Relaxed structures from a DFT study of Be on Ce's site in CeO2 (Fm-3m)

They can include metastable forms and reference structures, such as a clean host or a free molecule. Learned potentials proposed many of the starting structures, and made any amorphous part.

A periodic cell (BeCe19O40), relaxed in r2SCAN with forces of up to 0.12 eV/Å left:
60
Lattice="-2.7188 5.4377 8.1565 8.1565 5.4377 2.7188 -8.1565 5.4377 -2.7188" pbc="T T T"
O -6.855 6.785 -1.406
O -4.175 6.823 -1.346
Ce -2.776 2.745 -0.121
Ce -5.441 5.409 0.045
Ce -0.038 5.442 0.004
Ce -2.754 8.177 -0.003
Be 0.586 10.324 0.225
O -0.006 0.859 0.853
O -4.12 4.063 1.316
O -6.811 6.819 1.348
O 1.292 6.805 1.331
O -1.402 3.872 1.403
O 1.316 4.081 1.391
O 3.998 4.128 1.372
O -1.396 6.699 1.35
O -4.11 6.775 1.375
O 3.959 6.83 1.362
O -1.487 9.415 1.445
O -4.171 9.501 1.38
O 1.318 9.526 1.383
Ce -2.746 5.421 2.724
Ce 2.692 5.443 2.718
Ce -5.477 8.144 2.74
Ce -0.058 8.154 2.715
Ce 0.014 2.782 2.794
Ce -2.777 10.743 2.773
O -1.375 12.211 3.866
O -1.378 6.77 4.034
O 1.306 4.097 4.091
O -4.087 6.771 4.059
O 1.41 6.82 4.08
O 4.31 6.768 4.076
O -6.887 9.521 4.077
O -4.132 9.492 4.096
O -1.391 9.493 4.142
O 1.332 9.532 4.083
O -4.097 12.212 4.098
O -1.377 4.072 4.188
O -9.699 9.706 4.315
Ce 2.732 8.148 5.434
Ce -5.478 10.907 5.442
Ce -0.027 10.893 5.416
Ce -0.06 5.491 5.495
Ce -2.756 8.113 5.489
Ce -2.809 13.651 5.48
O -4.258 6.914 6.713
O -1.225 7.004 6.667
O 4.066 9.505 6.741
O -1.389 12.333 6.715
O 1.396 6.807 6.806
O -6.825 9.534 6.78
O 1.346 9.518 6.771
O -4.105 9.565 6.815
O -1.382 9.634 6.834
O -4.123 12.222 6.814
O 1.324 12.241 6.793
Ce -0.002 8.226 8.091
Ce -0.058 13.606 8.14
Ce 2.706 10.887 8.187
O 3.897 9.408 9.401

A periodic cell (BeCe19O40, charge +4, atomic moments summing to 1.7 μB), relaxed in r2SCAN with forces of up to 0.14 eV/Å left:
60
Lattice="-2.7188 5.4377 8.1565 8.1565 5.4377 2.7188 -8.1565 5.4377 -2.7188" pbc="T T T"
O -7.099 6.727 -1.359
O -4.081 4.097 -1.317
O -4.328 6.789 -1.327
Ce -2.795 2.795 -0.074
Ce -0.041 5.407 -0.002
Ce -2.9 7.987 0.017
Ce -5.489 5.298 0.087
O -1.299 9.723 0.804
O -0.206 1.117 0.959
O 1.304 6.67 1.35
O -6.843 6.798 1.341
O 4.006 6.832 1.348
O -4.12 4.033 1.441
O -1.379 3.964 1.364
O 1.422 3.986 1.361
O -4.135 6.714 1.384
O -1.424 6.807 1.391
O -4.056 9.446 1.393
O 1.421 9.345 1.543
Ce 2.768 5.426 2.716
Ce -5.494 8.146 2.745
Ce -2.744 5.438 2.766
Ce 0.092 8.049 2.765
Ce -2.855 10.833 2.819
Ce 0.013 2.862 2.858
O -1.41 9.498 3.885
O -1.419 12.257 3.946
O -9.513 9.351 3.968
O -1.387 4.111 4.072
O 1.356 4.106 4.118
O -4.11 6.81 4.079
O -1.329 6.794 4.129
O 1.489 6.793 4.076
O 4.325 6.759 4.065
O -6.838 9.548 4.131
O -4.137 9.52 4.105
O -4.134 12.198 4.08
O 1.316 9.481 4.18
Ce -2.742 8.156 5.4
Ce -0.047 10.861 5.402
Ce -2.683 13.53 5.421
Ce -0.07 5.419 5.521
Ce 2.709 8.153 5.498
Ce -5.521 10.883 5.452
O -1.384 9.453 6.721
O -4.131 6.779 6.827
O 1.283 6.845 6.808
O -4.11 9.559 6.794
O 1.318 9.56 6.808
O -1.455 12.134 6.752
O -4.207 12.35 6.796
O 1.292 12.253 6.776
O -1.544 6.688 6.855
O 4.049 9.517 7.036
Be -2.869 6.078 7.478
O -3.589 15.345 7.702
Ce -0.002 8.202 8.076
Ce 2.602 10.97 8.102
Ce -0.119 13.616 8.158
O 1.51 9.516 9.51

A periodic cell (BeCe38O78, charge +4, atomic moments summing to 1.7 μB), relaxed in r2SCAN:
117
Lattice="-8.1565 5.4377 8.1565 -8.1565 -8.1565 5.4377 8.1565 5.4377 8.1565" pbc="T T T"
Ce -2.822 -0.024 2.842
O -1.355 -1.358 3.886
O -1.374 1.395 3.928
O -4.056 -4.079 4.068
O -4.076 -1.369 4.102
O -4.08 1.321 4.081
O 1.392 1.382 4.054
Ce -5.38 -5.417 5.375
Ce 0.022 0.008 5.422
Ce 2.751 2.695 5.44
Ce -2.689 -2.745 5.451
Ce -5.442 -0.04 5.468
Ce -2.731 2.741 5.458
O -8.305 -7.011 6.382
O -1.344 -1.358 6.708
O -1.353 1.366 6.722
O -6.723 3.908 6.666
O -7.047 -6.85 6.806
O -6.775 -4.173 6.814
O -4.051 -4.091 6.761
O -6.8 -1.44 6.797
O -4.066 -1.37 6.798
O -6.801 1.252 6.805
O -4.077 1.373 6.787
O 1.361 1.351 6.768
O -4.044 4.101 6.809
O -1.315 4.085 6.816
O 1.471 4.081 6.813
O 4.277 4.06 6.79
Ce -5.426 -2.729 8.132
Ce -2.719 0.027 8.111
Ce 0.031 2.724 8.135
Ce -8.151 -0.02 8.167
Ce -5.455 2.737 8.166
Ce -2.709 5.434 8.164
Ce 2.773 5.425 8.152
Ce -8.137 -5.293 8.322
O 6.926 4.313 8.988
O -4.084 -4.079 9.485
O -6.795 -1.367 9.515
O -4.083 -1.358 9.493
O -9.517 -1.303 9.526
O -1.38 -1.348 9.468
O -6.815 1.31 9.51
O -4.077 1.361 9.506
O -1.347 1.361 9.469
O 1.358 1.351 9.505
O 4.168 4.035 9.549
O -4 4.089 9.525
O -1.303 4.074 9.516
O 1.427 4.074 9.51
O -6.789 -4.054 9.561
O -9.508 -4.012 9.561
O -9.534 1.467 9.553
O -6.654 3.956 9.691
Ce -2.784 -2.644 10.788
Ce -5.446 0.001 10.848
Ce 0.006 0.01 10.821
Ce -2.686 2.715 10.836
Ce -8.136 -2.673 10.925
Ce -10.861 -0.01 10.889
Ce -8.04 2.672 10.913
Ce 2.712 2.701 10.874
Ce -5.375 5.325 10.93
Ce 0.026 5.406 10.869
O -9.523 -1.355 12.248
O -1.372 -1.412 12.247
O -12.271 -1.338 12.24
O -4.099 -1.346 12.206
O -1.345 1.34 12.208
O 1.385 1.313 12.222
O -6.766 1.357 12.227
O -4.058 1.357 12.227
O 1.361 4.031 12.239
O -4.059 4.056 12.241
O -1.341 4.052 12.24
O -1.313 6.767 12.218
O 1.395 6.767 12.232
O -6.794 -1.363 12.259
O -9.472 1.351 12.304
O -6.784 4.076 12.328
O -4.031 6.768 12.261
Be -0.098 -2.069 12.904
Ce -2.774 0.085 13.498
Ce 0.116 8.066 13.55
Ce -8.14 -0.011 13.625
Ce -5.435 2.714 13.631
Ce 0.009 2.684 13.589
Ce -2.683 5.411 13.588
O -3.829 -1.372 14.938
O -6.796 1.348 14.94
O -4.085 1.356 14.936
O -12.371 -1.354 14.976
O -9.53 -1.364 14.962
O -6.696 -1.376 14.953
O -1.371 1.209 14.967
O -1.349 4.045 14.956
O -6.802 4.067 14.997
O -4.068 4.062 14.964
O -4.094 6.76 14.966
O -1.371 6.883 14.954
O -9.511 1.349 15.072
O -0.805 9.909 15.878
Ce -10.877 -0.025 16.34
Ce -5.412 0.003 16.304
Ce -8.15 2.709 16.326
Ce -2.739 2.731 16.334
Ce -5.454 5.388 16.319
Ce -2.808 8.006 16.324
O -6.787 1.331 17.604
O -4.074 1.325 17.671
O -4.077 4.038 17.683
O -6.81 4.062 17.705
O -4.095 6.75 17.669
O -9.513 1.359 17.941
Ce -5.472 2.674 19.06
O -6.936 3.965 20.438

A periodic cell (BeCe19O40, charge +4, atomic moments summing to 1.7 μB), relaxed in r2SCAN with forces of up to 0.14 eV/Å left:
60
Lattice="-2.7188 5.4377 8.1565 8.1565 5.4377 2.7188 -8.1565 5.4377 -2.7188" pbc="T T T"
O -4.01 4.058 -1.331
O -4.087 6.761 -1.341
O -6.767 6.926 -1.215
Ce -2.713 2.796 -0.026
Ce -5.49 5.419 -0.016
Ce -2.792 7.988 0.023
O -0.805 11.164 0.957
O -1.18 9.909 1.222
O -1.296 3.949 1.429
O -4.049 4.077 1.395
O 1.48 4.122 1.369
O -4.06 6.746 1.385
O 1.403 6.728 1.367
O 4.136 6.794 1.38
O -1.334 6.863 1.381
O -3.945 9.44 1.399
O 1.493 9.367 1.434
O -6.779 6.805 1.458
Ce 2.851 5.415 2.728
Ce 0.146 8.119 2.743
Ce 0.18 2.785 2.804
Ce -2.664 5.417 2.768
Ce -5.416 8.123 2.761
Ce -2.796 10.811 2.819
O -1.35 12.215 3.899
O -1.379 9.478 4.014
O 1.493 4.11 4.096
O -4.01 6.769 4.114
O -1.254 6.791 4.101
O 1.504 6.815 4.069
O 4.321 6.781 4.091
O -7.025 9.53 4.105
O -4.156 9.486 4.125
O 1.356 9.519 4.115
O -4.085 12.183 4.087
O -1.259 4.064 4.273
Ce -2.677 13.432 5.302
Ce 0.109 5.537 5.41
Ce -2.676 8.172 5.447
Ce 0.039 10.857 5.448
Ce 2.766 8.192 5.455
Ce -5.47 10.861 5.465
O -1.328 12.345 6.748
O 1.38 6.839 6.792
O -4.041 9.536 6.829
O -1.333 9.533 6.783
O 1.398 9.553 6.811
O -4.091 12.226 6.797
O -1.379 6.732 6.893
O -3.966 6.802 6.908
O 4.136 9.486 6.859
O 1.415 12.234 6.858
O -2.524 15.371 7.027
Be -2.684 6.089 7.539
Ce 2.72 10.921 8.125
Ce 0.003 8.143 8.186
Ce -2.675 10.871 8.166
Ce 0.046 13.54 8.271
O 1.559 9.483 9.53
O 4.378 9.485 9.563

A periodic cell (BeCe38O78, charge +4, atomic moments summing to 1.7 μB), relaxed in r2SCAN:
117
Lattice="-8.1565 5.4377 8.1565 -8.1565 -8.1565 5.4377 8.1565 5.4377 8.1565" pbc="T T T"
O -0.831 0.362 0.957
O -1.224 -0.887 1.233
Ce -2.826 0 2.856
O -1.4 1.399 3.933
O -1.384 -1.365 4
O -4.065 -4.055 4.074
O -4.108 -1.33 4.112
O -4.119 1.382 4.121
O 1.35 1.367 4.13
Ce -2.714 -2.735 5.448
Ce -0.002 0.008 5.426
Ce 2.728 2.717 5.426
Ce -2.734 2.75 5.431
Ce -5.46 -5.449 5.468
Ce -5.453 0.009 5.474
O -1.364 1.372 6.714
O -4.079 -4.087 6.797
O -6.796 -3.972 6.798
O -4.08 -1.354 6.798
O -1.355 -1.362 6.781
O -6.813 -1.249 6.8
O -4.066 1.368 6.828
O 1.348 1.357 6.806
O -6.811 1.538 6.786
O -4.305 4.098 6.776
O -1.425 4.084 6.785
O 1.4 4.091 6.798
O 4.215 4.061 6.792
O -6.756 -6.644 6.913
Ce -5.433 -2.69 8.144
Ce -2.709 0.015 8.121
Ce 0.01 2.719 8.129
Ce -8.054 -5.376 8.217
Ce -8.169 0.016 8.157
Ce 2.754 5.43 8.159
Ce -5.389 2.678 8.267
O -6.771 -4.076 9.523
O -9.484 -4.011 9.517
O -4.074 -4.04 9.512
O -6.808 -1.374 9.509
O -1.371 -1.366 9.522
O -9.517 -1.253 9.505
O -4.073 -1.344 9.513
O -6.812 1.288 9.536
O -4.084 1.36 9.531
O -1.355 1.357 9.464
O 1.352 1.363 9.519
O -9.532 1.573 9.514
O 4.17 4.037 9.541
O -4.009 4.082 9.496
O -1.312 4.075 9.491
O 1.42 4.074 9.499
O -6.677 3.946 9.581
Ce -2.767 -2.658 10.805
Ce -0.001 0.037 10.842
Ce -5.472 5.448 10.832
Ce 0.02 5.389 10.825
Ce -8.155 -2.687 10.88
Ce -10.86 0.03 10.901
Ce -5.456 -0.016 10.877
Ce -8.054 2.705 10.923
Ce -2.704 2.738 10.854
Ce 2.711 2.702 10.894
O -9.513 -1.352 12.228
O -6.787 -1.361 12.242
O -4.074 -1.365 12.211
O -12.238 -1.325 12.205
O 1.354 1.312 12.228
O -4.079 1.356 12.231
O -1.371 1.373 12.191
O 1.353 4.034 12.235
O -4.092 4.077 12.219
O -1.361 4.066 12.22
O -1.365 6.75 12.184
O 1.348 6.747 12.191
O -4.086 6.811 12.223
O -1.293 -1.36 12.305
O -9.482 1.352 12.256
O -6.781 1.372 12.261
O -6.813 4.091 12.261
Be -0.013 -2.057 12.936
Ce -0.02 7.986 13.444
Ce -2.775 0.07 13.504
Ce -10.879 -2.701 13.587
Ce -8.149 -0.01 13.615
Ce -5.437 2.737 13.61
Ce 0.005 2.71 13.575
Ce -2.747 5.39 13.555
O -12.222 -1.369 14.926
O -9.489 -1.365 14.932
O -6.703 -1.366 14.934
O -1.36 1.119 14.925
O -4.085 1.371 14.929
O -1.358 3.985 14.944
O -4.082 4.077 14.945
O -1.409 6.755 14.921
O -3.905 -1.351 14.969
O -9.516 1.36 14.991
O -6.799 1.355 15.032
O -6.813 4.07 14.966
O -4.107 6.784 14.955
O -1.137 9.487 15.002
O 0.122 9.933 15.179
Ce -10.898 -0.007 16.297
Ce -5.417 0.02 16.309
Ce -8.165 2.711 16.326
Ce -2.703 2.713 16.301
Ce -5.472 5.421 16.295
Ce -2.833 8.03 16.306
O -4.044 1.38 17.642
O -9.527 1.333 17.745
O -6.8 4.081 17.679
O -4.072 4.073 17.661
O -4.092 6.77 17.653
O -6.771 1.326 17.83
Ce -5.377 2.81 18.972
O -6.851 3.98 20.465

A periodic cell (BeCe19O40, charge +3, atomic moments summing to 0.9 μB), relaxed in r2SCAN with forces of up to 0.17 eV/Å left:
60
Lattice="-2.7188 5.4377 8.1565 8.1565 5.4377 2.7188 -8.1565 5.4377 -2.7188" pbc="T T T"
O -4.056 6.763 -1.351
O -6.721 6.939 -1.171
Ce -2.701 2.78 -0.029
Ce -5.459 5.431 0.003
Ce -2.742 8.034 0
O -0.781 11.188 0.922
O -1.138 9.944 1.263
O -1.305 3.951 1.428
O -4.05 4.078 1.364
O 1.444 4.124 1.368
O 1.405 6.732 1.365
O -4.049 6.761 1.383
O 4.131 6.791 1.393
O -1.324 6.876 1.387
O -3.917 9.455 1.403
O -6.775 6.807 1.479
O 1.533 9.366 1.483
Ce 2.845 5.407 2.728
Ce 0.15 8.14 2.747
Ce 0.172 2.783 2.821
Ce -2.67 5.425 2.755
Ce -5.404 8.121 2.761
Ce -2.775 10.833 2.825
O -1.355 12.234 3.915
O -1.376 9.488 4.034
O 1.51 4.106 4.101
O -4.002 6.781 4.106
O -1.253 6.802 4.109
O 1.504 6.821 4.066
O 4.32 6.792 4.099
O -7.03 9.528 4.105
O -4.151 9.496 4.126
O 1.359 9.526 4.139
O -4.09 12.204 4.101
O -1.241 4.079 4.252
Ce 0.095 5.532 5.421
Ce -2.709 13.505 5.351
Ce -2.674 8.161 5.455
Ce 2.771 8.193 5.456
Ce -5.458 10.867 5.464
Ce 0.043 10.875 5.462
O 1.369 6.834 6.789
O -6.702 9.496 6.811
O -4.026 9.511 6.831
O -1.321 9.525 6.789
O 1.409 9.543 6.821
O 4.152 9.502 6.792
O -4.065 12.184 6.811
O -1.321 12.351 6.752
O -1.393 6.695 6.911
O -3.981 6.782 6.87
O 1.425 12.234 6.869
O -2.614 15.3 6.933
Be -2.716 5.96 7.445
Ce 2.749 10.888 8.14
Ce -0.002 8.129 8.197
Ce -2.673 10.87 8.165
Ce 0.043 13.547 8.267
O 1.48 9.48 9.54
O 4.154 9.452 9.529

A periodic cell (BeCe19O40, charge +2), relaxed in r2SCAN:
60
Lattice="-2.7188 5.4377 8.1565 8.1565 5.4377 2.7188 -8.1565 5.4377 -2.7188" pbc="T T T"
O -6.656 6.981 -1.251
O -1.146 0.932 -0.167
Ce -2.745 8.119 -0.06
Be -0.672 10.204 -0.126
Ce -2.778 2.793 0.013
Ce -5.441 5.533 -0.049
O -1.36 9.517 1.186
O 1.361 9.579 1.201
O -4.095 4.119 1.314
O 1.334 4.157 1.277
O -1.365 6.792 1.259
O 1.405 6.829 1.283
O -4.086 9.512 1.296
O -1.382 4.094 1.421
O -6.814 6.84 1.376
O -4.088 6.822 1.405
Ce -0.036 8.167 2.602
Ce -2.756 10.837 2.626
Ce 0.077 2.764 2.679
Ce -2.73 5.438 2.719
Ce 2.736 5.432 2.65
Ce -5.464 8.165 2.701
O -1.358 6.826 3.912
O 6.839 6.795 3.935
O 1.336 9.546 3.901
O -1.397 12.245 3.884
O 1.384 4.123 4.01
O 1.344 6.829 4.002
O 4.07 6.812 4.013
O -6.945 9.489 4.018
O -4.121 9.499 4.012
O -1.385 9.521 3.972
O -4.1 12.195 4.003
O -1.385 4.112 4.297
O -4.069 6.759 4.285
Ce 2.685 8.164 5.343
Ce -0.016 10.912 5.336
Ce -2.808 13.507 5.305
Ce 0.03 5.562 5.35
Ce -2.628 8.208 5.356
Ce -5.467 10.842 5.384
O -1.268 6.944 6.553
O 1.387 6.774 6.748
O 1.323 9.494 6.68
O 4.034 9.466 6.701
O -1.385 9.639 6.712
O -4.082 12.159 6.71
O 1.364 12.186 6.75
O -1.346 12.399 6.662
O -4.087 9.354 6.774
O -6.813 9.508 6.763
O -6.752 12.207 6.754
O -1.78 15.185 7.975
Ce -0.064 8.119 8.092
Ce 2.648 10.755 8.054
Ce -2.726 10.886 8.1
Ce 0.07 13.527 8.136
O 1.339 9.479 9.441
O 4.121 9.536 9.42
O 1.496 12.219 9.441

A periodic cell (BeCe19O40, charge +4, net moment 2 μB), relaxed in HSE06 with forces of up to 0.10 eV/Å left:
60
Lattice="-2.7188 5.4377 8.1565 8.1565 5.4377 2.7188 -8.1565 5.4377 -2.7188" pbc="T T T"
O -4.28 4.089 -1.275
O -6.807 6.835 -1.273
O -4.039 6.825 -1.269
Ce 0.001 5.418 0.045
Ce -2.639 8.181 0.046
Ce -2.909 2.886 0.056
Ce -5.371 5.606 0.15
O -0.901 1.028 0.227
O 4.047 4.097 1.372
O -4.108 4.163 1.408
O 1.362 4.182 1.443
O -1.331 6.659 1.43
O 1.392 6.968 1.359
O -4.098 9.546 1.382
O -1.392 3.887 1.511
O -4.053 6.83 1.517
O -6.771 6.875 1.459
O -1.432 9.367 1.565
Ce -2.695 5.414 2.836
Ce 2.763 5.452 2.758
Ce -0.094 8.106 2.783
Ce -5.41 8.161 2.808
Ce -2.767 10.732 2.789
Ce 0.083 2.849 2.891
O 1.322 9.577 3.848
O -1.361 12.206 3.823
O 1.387 4.14 4.149
O 1.409 6.817 4.139
O 4.216 6.846 4.129
O -6.839 9.475 4.137
O -4.075 9.481 4.123
O -4.121 12.177 4.142
O -1.309 6.812 4.161
O -1.383 9.493 4.225
O -1.317 4.084 4.335
O -4.02 6.748 4.336
O -9.569 9.556 4.431
Ce 2.728 8.135 5.448
Ce -0.005 10.882 5.404
Ce -2.833 13.483 5.404
Ce 0.085 5.518 5.481
Ce -2.652 8.185 5.504
Ce -5.48 10.868 5.507
O 1.374 9.48 6.739
O 4.095 9.451 6.742
O -1.311 12.252 6.689
O 1.407 12.152 6.833
O 1.36 6.783 6.855
O -4.164 9.408 6.86
O -1.368 9.537 6.88
O -4.042 12.109 6.856
O -1.363 6.815 6.97
O -4.058 6.723 7.187
Ce 2.726 10.708 8.137
Ce 0.04 8.221 8.215
Ce 0.148 13.383 8.155
Be -1.958 6.201 8.299
O -1.645 15.421 8.356
O 3.958 9.302 9.358
O 1.431 12.222 9.534

A periodic cell (BeCe19O40, charge +3, net moment 1 μB), relaxed in HSE06 with forces of up to 0.18 eV/Å left:
60
Lattice="-2.7188 5.4377 8.1565 8.1565 5.4377 2.7188 -8.1565 5.4377 -2.7188" pbc="T T T"
O -4.22 4.1 -1.327
O -4.013 6.812 -1.334
O -6.656 6.969 -1.257
Ce -5.481 5.543 0.035
Ce -0.012 5.454 -0.004
Ce -2.733 8.106 -0.05
Ce -2.816 2.849 0.111
O -0.052 9.676 0.98
O -1.391 4.244 1.328
O 1.326 4.157 1.315
O -3.775 9.587 1.31
O -4.093 4.133 1.421
O -6.856 6.785 1.385
O -4.122 6.839 1.374
O 1.442 6.818 1.377
O -1.381 6.968 1.447
O 1.304 9.514 1.401
Ce -0.017 2.704 2.645
Ce 2.765 5.461 2.7
Ce -5.44 8.14 2.718
Ce -2.8 11.073 2.72
Ce -2.73 5.473 2.768
Ce 0.06 8.077 2.81
O -1.414 9.543 3.85
O -1.321 4.079 4.04
O -4.131 9.602 4.038
O 1.478 4.069 4.071
O 1.336 6.747 4.085
O -4.101 6.86 4.127
O 3.948 6.872 4.071
O -9.574 9.482 4.083
O -6.813 9.458 4.072
O 1.331 9.492 4.124
O -1.423 12.241 4.144
O -4.202 12.287 4.077
O 6.576 7.029 4.209
O -1.358 6.808 4.282
Ce -2.763 8.366 5.247
Ce 0.063 5.315 5.365
Ce -0.011 10.886 5.418
Ce -2.735 13.567 5.424
Ce 2.646 8.192 5.459
Ce -5.519 10.858 5.465
O -1.392 9.369 6.698
O -4.178 9.497 6.746
O -3.755 6.773 6.837
O 1.057 6.758 6.818
O 1.364 9.519 6.836
O 4.077 9.557 6.836
O -4.067 12.209 6.81
O -1.351 12.167 6.815
O 1.349 12.197 6.782
O -2.591 6.289 7.166
Be -2.716 15.479 7.563
Ce 2.68 10.819 8.121
Ce 0.032 13.533 8.126
Ce -0.01 8.202 8.261
O 1.33 9.501 9.499
O 1.53 12.234 9.5
O 4.097 9.51 9.588

A periodic cell (BeCe19O40, charge +2), relaxed in HSE06:
60
Lattice="-2.7188 5.4377 8.1565 8.1565 5.4377 2.7188 -8.1565 5.4377 -2.7188" pbc="T T T"
O -4.208 4.093 -1.276
O -6.822 6.803 -1.272
O -4.05 6.835 -1.277
Ce -2.787 2.784 0.016
O -0.932 1.149 0.139
Ce 0.006 5.431 0.059
Ce -5.356 5.566 0.119
Ce -2.658 8.192 0.066
O -4.084 4.116 1.408
O 4.026 4.107 1.387
O 4.085 6.805 1.398
O 1.359 6.991 1.376
O -4.123 9.537 1.402
O -1.376 3.892 1.506
O 1.362 4.18 1.46
O -1.34 6.644 1.451
O -6.752 6.846 1.467
O -4.053 6.809 1.48
O -1.484 9.324 1.639
Ce -2.705 5.384 2.82
Ce 2.756 5.468 2.768
Ce -5.405 8.141 2.819
Ce -0.105 8.088 2.817
Ce -2.763 10.726 2.827
Ce 0.09 2.819 2.865
O 1.343 9.559 3.836
O -1.326 12.184 3.818
O 4.245 6.82 4.148
O -6.774 9.505 4.146
O -4.061 9.482 4.15
O 1.368 4.109 4.161
O -1.325 6.791 4.185
O 1.423 6.804 4.155
O -9.528 9.519 4.22
O -4.108 12.199 4.168
O -1.328 4.069 4.278
O -4.053 6.763 4.255
O -1.364 9.48 4.275
Ce 0.006 10.876 5.433
Ce 0.05 5.478 5.531
Ce 2.75 8.139 5.455
Ce -5.461 10.891 5.515
Ce -2.809 13.553 5.481
Ce -2.68 8.149 5.56
O 1.373 9.496 6.737
O -1.333 12.22 6.71
O 4.092 9.472 6.773
O -4.084 6.753 6.941
O 1.364 6.798 6.867
O -4.127 9.491 6.872
O -1.362 9.522 6.914
O -4.049 12.155 6.891
O 1.367 12.209 6.853
O -1.346 6.816 6.956
Ce 0.06 13.525 8.147
Ce 0.021 8.201 8.214
Ce 2.717 10.779 8.197
Be -2.034 6.126 8.271
O -1.542 15.397 8.293
O 3.914 9.31 9.382

A periodic cell (BeCe19O40, charge +1, net moment 1 μB), relaxed in HSE06 with forces of up to 0.11 eV/Å left:
60
Lattice="-2.7188 5.4377 8.1565 8.1565 5.4377 2.7188 -8.1565 5.4377 -2.7188" pbc="T T T"
O -4.118 4.071 -1.372
O -6.605 6.973 -1.195
Ce -2.653 2.659 0.05
Ce -5.362 5.567 0.018
Ce -2.718 8.155 -0.033
O 1.254 9.628 0.889
O -1.438 9.773 1.08
O 1.385 4.16 1.291
O -1.343 6.941 1.298
O -4.084 9.466 1.347
O -4.038 4.067 1.36
O -1.293 4.241 1.435
O -6.769 6.837 1.431
O -4.068 6.775 1.387
O 1.399 6.892 1.378
Ce -2.692 10.891 2.631
Ce 0.055 2.717 2.707
Ce -2.705 5.411 2.729
Ce 2.736 5.418 2.687
Ce -0.065 8.143 2.701
Ce -5.42 8.178 2.719
O 1.364 9.561 3.829
O 1.395 4.138 4.028
O 4.027 6.749 4.02
O -1.33 6.751 3.956
O -1.383 9.427 3.976
O -6.95 9.47 4.033
O -4.033 12.233 4.003
O 1.332 6.858 4.077
O -4.151 9.51 4.083
O -1.321 12.129 4.122
O -4.019 6.793 4.174
O -1.346 4.046 4.332
O 6.642 7.075 4.312
Ce -2.77 13.452 5.326
Ce 0.088 5.564 5.364
Ce 2.745 8.174 5.383
Ce -5.444 10.816 5.428
Ce 0.024 10.88 5.394
Ce -2.666 8.126 5.457
O -1.17 6.979 6.593
O 1.362 9.469 6.675
O 4.087 9.5 6.742
O -1.368 9.66 6.743
O -4.035 12.059 6.727
O 1.459 6.746 6.794
O -4.057 9.31 6.823
O -6.711 12.223 6.783
O 1.436 12.172 6.808
O -1.306 12.447 6.791
O -4.088 6.411 7.057
O -1.882 15.492 7.89
Ce 0 8.14 8.132
Ce -2.689 10.902 8.149
Ce 2.79 10.821 8.155
Ce 0.19 13.449 8.16
O 4.125 9.341 9.431
O 1.388 9.505 9.474
O 1.413 12.211 9.481
Be 4.525 10.476 10.544

A periodic cell (BeCe19O40), relaxed in HSE06 with forces of up to 0.12 eV/Å left:
60
Lattice="-2.7188 5.4377 8.1565 8.1565 5.4377 2.7188 -8.1565 5.4377 -2.7188" pbc="T T T"
O -4.179 6.866 -1.357
O -7.037 6.598 -1.34
Ce -2.713 8.179 -0.085
Ce -2.802 2.852 0.033
Ce -5.508 5.422 -0.049
O 1.298 3.943 1.332
O -4.138 4.064 1.291
O 3.946 4.109 1.319
O -1.419 4.272 1.308
O 1.454 6.639 1.279
O -6.79 6.847 1.332
O -1.319 7.027 1.303
O -3.968 9.506 1.301
O -1.078 9.963 1.323
O -4.063 6.789 1.417
O 1.607 9.253 1.496
Ce 0.053 8.235 2.632
Ce -2.674 10.903 2.634
Ce -0.013 2.722 2.709
Ce 2.734 5.45 2.699
Ce -2.724 5.488 2.713
Ce -5.415 8.14 2.7
Be 7.853 5.956 3.443
O -9.342 9.313 3.878
O -1.371 4.073 3.989
O 1.36 6.823 4.017
O 6.719 7.005 4.027
O -6.717 9.468 4.04
O -4.047 9.53 4.008
O -1.374 9.503 4.017
O -1.368 12.226 4.04
O 1.397 4.101 4.058
O -1.376 6.778 4.057
O 4.029 6.795 4.051
O 1.318 9.57 4.109
O -4.15 12.257 4.051
O -4.114 6.815 4.224
Ce -2.674 8.198 5.344
Ce -0.02 5.335 5.386
Ce 2.672 8.111 5.397
Ce -5.44 10.843 5.38
Ce -0.021 10.887 5.399
Ce -2.737 13.601 5.418
O -4.073 9.325 6.738
O 4.069 9.547 6.671
O -6.733 9.604 6.742
O 1.319 12.167 6.737
O -1.544 6.713 6.814
O 1.199 6.743 6.766
O 1.35 9.443 6.797
O -1.339 9.471 6.757
O -4.124 12.086 6.779
O -1.42 12.158 6.754
O -2.901 6.453 7.206
Ce 2.645 10.73 8.054
Ce -2.716 10.86 8.109
Ce 0.01 13.586 8.089
Ce -0.067 8.117 8.181
O 3.853 9.307 9.296
O 1.644 12.255 9.488

A periodic cell (BeCe19O40, charge -1, net moment 1 μB), relaxed in HSE06 with forces of up to 0.15 eV/Å left:
60
Lattice="-2.7188 5.4377 8.1565 8.1565 5.4377 2.7188 -8.1565 5.4377 -2.7188" pbc="T T T"
O -6.712 6.43 -1.667
Ce -2.758 8.128 -0.07
Ce -2.705 2.676 -0.008
Ce -5.473 5.373 -0.039
Ce -0.029 5.43 0.016
O -6.841 6.815 1.227
O -4.105 4.027 1.323
O -4.127 6.745 1.335
O 1.315 3.857 1.356
O 3.999 4.113 1.393
O -1.372 4.167 1.398
O 1.307 6.581 1.391
O 4.013 6.813 1.382
O -1.405 6.89 1.364
O -4.046 9.463 1.392
O -1.381 9.535 1.384
O 1.534 9.181 1.629
Ce -0.092 2.689 2.723
Ce 2.711 5.4 2.736
Ce -2.744 5.471 2.693
Ce -5.45 8.15 2.689
Ce 0.04 8.096 2.777
Ce -2.757 10.966 2.767
O -4.068 6.856 4.014
O -6.809 9.466 4.033
O -1.401 9.473 4.032
O 1.362 4.1 4.065
O -1.356 6.731 4.067
O 4.011 6.744 4.103
O 1.35 6.817 4.104
O -4.122 9.573 4.104
O -4.086 12.315 4.109
O -1.356 4.019 4.184
O 1.323 9.549 4.203
O -1.391 12.191 4.168
O 6.64 6.948 4.251
O -9.463 9.833 4.362
Ce 0.021 5.427 5.426
Ce -2.767 8.163 5.43
Ce -5.45 10.864 5.435
Ce -0.02 10.888 5.447
Ce 2.716 8.193 5.456
Ce -2.791 13.651 5.506
O -4.23 6.914 6.65
O -1.34 6.896 6.736
O -6.747 9.554 6.748
O 4.089 9.591 6.745
O 1.353 12.201 6.746
O 1.368 6.76 6.796
O -4.052 9.513 6.827
O -1.348 9.627 6.79
O -4.089 12.165 6.805
O -6.79 12.28 6.786
O -1.39 12.411 6.843
O 1.368 9.48 6.855
Be -1.587 5.769 7.815
Ce 0.006 8.173 8.144
Ce 2.726 10.902 8.181
Ce -0.018 13.611 8.194
O 3.908 9.36 9.386
